How well do first-principles methods describe K4CdP2 (R-3m)?

Lattice constant a
- calculated, PBEsol: 5.63 Å
- calculated, PBE: 5.723 Å
- calculated, LDA: 5.512 Å
- calculated, r²SCAN: 5.682 Å
- expt.: 5.681 Å (single crystal, single-crystal X-ray diffraction)

Lattice constant c
- calculated, PBEsol: 26.87 Å
- calculated, r²SCAN: 27.1 Å
- calculated, PBE: 27.31 Å
- calculated, LDA: 26.48 Å
- expt.: 26.984 Å (single crystal, single-crystal X-ray diffraction)

Highest zone-center phonon (calculated without LO-TO splitting)
- calculated, PBE: 327.4 cm⁻¹
- calculated, PET-OMAD-S (machine-learned potential): 345.4 cm⁻¹
- calculated, PET-OMat-S (machine-learned potential): 324.7 cm⁻¹
- calculated, LDA: 355.2 cm⁻¹
- calculated, SevenNet-l3i5 (machine-learned potential): 303.4 cm⁻¹
- calculated, r2SCAN+rVV10: 349 cm⁻¹
- calculated, r²SCAN: 344.4 cm⁻¹
- calculated, PBEsol: 344.4 cm⁻¹
- expt.: 355 cm⁻¹ (powder, far-infrared absorption)